DFT results

| Formula | Symmetry | System | Functional | Remark | Calculated band gap [eV] | measured |
|---|---|---|---|---|---|---|
| Pb2Cd3ZnSe6 | P4/mmm | - | DFT-r2SCAN | - | 0.00 | - |
| In5AlN6 | P-4m2 | biaxial ε∥ = +2.25%, (001) plane | DFT (LDA) | - | 0.22 | - |
| PbCd2S2Se | P3m1 | - | DFT-r2SCAN | - | 1.55 | - |
| ordered CdS0.5Se0.5 | P3m1 | +1.5% axial strain along [0001] at fixed cross-section | revPBE | - | 0.87 | - |
| rhombohedral lanthanum aluminium oxide | - | - | GW (G₀W₀@PBE) | - | 5.83 | band gap = 5.6 eV (perovskite) |
| ordered Ge0.2Si0.8 | R3m | biaxial ε∥ = +1.5%, (0001) plane | DFT-PBEsol | - | 0.35 | Ge0.2Si0.8 (alloy, amorphous): optical gap = 1.62 eV (film, hydrogenated (a-Si1-xGex:H), glow discharge) |
| InB7N8 | Imm2 | - | PBE+D3(BJ) | doubtful: the gap is so narrow that the bands may be crossed or inverted | 0.02 | - |
| Cd3SSeTe | P3m1 | - | DFT-r2SCAN | - | 0.44 | - |
| ScGaAl2N4 | P3m1 | - | PBE0 | - | 4.82 | - |
| ordered Mg0.5Cd0.5Se | I-42d | - | HSE06@PBE | - | 2.44 | - |
| ordered Al0.75In0.25Sb | P-43m | - | DFT-HSE06 | - | 1.45 | - |
| Hf2SnSiO8 | I-4m2 | -2.4% uniaxial strain parallel to [110] | DFT-r2SCAN | - | 4.21 | - |
| MgZn2O3 | Imm2 | - | LDA (VWN) | - | 1.53 | MgZn2O3 (alloy, P63mc): band gap = 3.99 eV (film, optical transmission) |
| GaBO2S | Ima2 | - | HSE06@PBE | - | 2.69 | - |
| AgLi2CuS2 | P-6m2 | at 12 GPa | DFT (LDA) | - | 0.00 | - |
| ZrSnS2Se2 | - | sheet, +3% biaxial strain in its plane | DFT-HSE06 | - | 1.09 | - |
| wurtzite magnesium telluride | P6_3mc | at 2 GPa | HSE06@PBE | - | 3.54 | MgTe (β, wurtzite, P63mc) at ambient pressure: band gap = 3.49 eV (direct) |
| ordered Mg0.25Cd0.75Te | Cm | - | HSE06@PBE | - | 1.88 | - |
| Sn2Ge2SeSTe2 | Pm | biaxial ε∥ = -3%, (001) plane | DFT (LDA) | - | 0.00 | - |
| NiPS3 (nickel hexathiohypodiphosphate) | C2/m | biaxial ε∥ = +1%, (001) plane | r²SCAN+rVV10 | - | 1.41 | NiPS3 (C2/m): optical gap = 1.8 eV (roughly, the onset of absorption above weak d–d peaks, between 10 and 400 K, by spectroscopic ellipsometry, on a single crystal) |
| AgGaBr4 | - | nanosheet | DFT-HSE06 | - | 2.64 | - |
| TaW2MoS8 | P3m1 | +3% uniaxial strain parallel to [1-100] | PBE+D3(BJ) | - | 0.00 | - |
| w-boron nitride | P6_3mc | - | DFT (LDA) | - | 4.91 | BN (phase not stated): band gap = 6.4 eV (300 K, indirect) |
| CsCl-type indium(II) telluride | - | - | DFT-PBE | - | 0.00 | InTe (tetragonal TlSe-type, I4/mcm): band gap = 0.4 eV (77 K, scanning tunnelling spectroscopy) |
| NaLaS2 (sodium lanthanum disulfide) | R-3m | at 4.5 GPa | PBE0@PBE | - | 3.84 | - |
| ordered Ge0.5Si0.5O2 | Cc | biaxial ε∥ = -2.4%, (001) plane | DFT (LDA) | - | 4.39 | - |
| LaLuO3 | P63/mmc | at 4 GPa | PBEsol+D3 | - | 3.15 | LaLuO3 (Pnma): optical gap = 5.6 eV (at an unstated temperature, on a single crystal) |
| ordered In0.5Ga0.5S | - | nanosheet | PBE0@PBE | - | 3.66 | - |
| cubic perovskite lead metastannate | - | - | HSE06@PBE | - | 2.65 | PbSnO3 (Fd-3m): band gap = 2.8 eV (powder, UV-vis diffuse reflectance) |
| manganite (HMnO2) | - | sheared by +1.5% between the [100] and [010] axes | mBJ | doubtful: the k-points may have missed a band edge, or a crossing of bands | 2.15 | - |
| Li6CSe | P-6m2 | - | RPBE | - | 0.00 | - |
| Sc3InAl4N8 | R-3m | - | DFT (LDA) | - | 1.32 | - |